DFT results

DFT-PBEsol gives WTaSi₄ (space group Cmmm) an average volume per atom of 13.9 Å^3/atom.
rigid-ion Morse (force field) gives MgZn3O4 (space group Cm) an average volume per atom of 11.7 Å^3/atom.
DFT-PBEsol predicts that TiO₂ (titanium dioxide) (space group P6₂22) has an average volume per atom of 19.7 Å^3/atom. In experiments on TiO2 (P42/mnm), the volume is 10.40 Å³/atom (diffraction).
DFT-PBE gives Mo₃SiC₄ (space group P-43m) an average volume per atom of 12.3 Å^3/atom.
PBE+U predicts that Cu4OS (space group P-43m) has an average volume per atom of 17.0 Å^3/atom.
DFT-PBE gives Cu3Pt (space group Pm-3m) an average volume per atom of 13.0 Å^3/atom.
PET-MAD-S 1.6 (machine-learned potential) gives Zn₄Se₃S (space group P-43m) an average volume per atom of 21.9 Å^3/atom.
MACE-MPA-0 (machine-learned potential) gives Sn₂TiO₆ (space group C2) an average volume per atom of 13.2 Å^3/atom.
DFT-PBEsol gives LuOF (lutetium oxyfluoride) (space group R-3m) an average volume per atom of 12.3 Å^3/atom.
DFT-r2SCAN predicts that Ge₃Si₇C₂ (space group Cm) has an average volume per atom of 17.0 Å^3/atom.
DFT-PBE gives α-molybdenum disilicide an average volume per atom of 13.6 Å^3/atom. Experiment gives it a volume of 13.42 Å³/atom (diffraction).
DFT (LDA) gives SnSiGe₂ (space group Cm) an average volume per atom of 23.6 Å^3/atom.
DFT-PBE predicts that Al₃GaO₆ (space group R-3) has an average volume per atom of 9.1 Å^3/atom.
r2SCAN+D3(BJ) predicts that SnGeS3Se (space group P1) has an average volume per atom of 26.3 Å^3/atom.
DFT-PBE gives wolframite-type scandium niobate (space group P2/c) an average volume per atom of 11.9 Å^3/atom.
DFT (LDA) predicts that cubic SrSnO3 (space group Pm-3m) has an average volume per atom of 13.0 Å^3/atom. When SrSnO3 (Pnma) is measured, the volume is 13.13 Å³/atom (diffraction).
r2SCAN+D3(BJ) gives In₂S₃ (indium(III) sulfide) (space group R-3m) an average volume per atom of 22.4 Å^3/atom. Experiment gives In2S3 (R-3c) a volume of 21.83 Å³/atom (diffraction).
MACE-MPA-0 (machine-learned potential) predicts that Rb₂TeBr₃Cl₃ (space group Fmm2) has an average volume per atom of 36.0 Å^3/atom.
DFT-PBE gives AlIn₂Sc₃N₆ (space group C2/m) an average volume per atom of 11.6 Å^3/atom.
PBE+D3 predicts that InGaAsP (space group Pmc21) has an average volume per atom of 24.7 Å^3/atom.
PET-OMat-S+D3(BJ) (machine-learned potential) predicts that GaIn₃Se₄ (space group Pm) has an average volume per atom of 28.1 Å^3/atom.
SevenNet-0 (machine-learned potential) gives FeMnVTi (space group P4mm) an average volume per atom of 12.3 Å^3/atom.
PET-OMat-S (machine-learned potential) gives NbTaTi₂Si₂Ge₂ (space group Pmm2) an average volume per atom of 16.0 Å^3/atom.
PBE+D3(BJ) gives monoclinic indium monoselenide an average volume per atom of 25.7 Å^3/atom.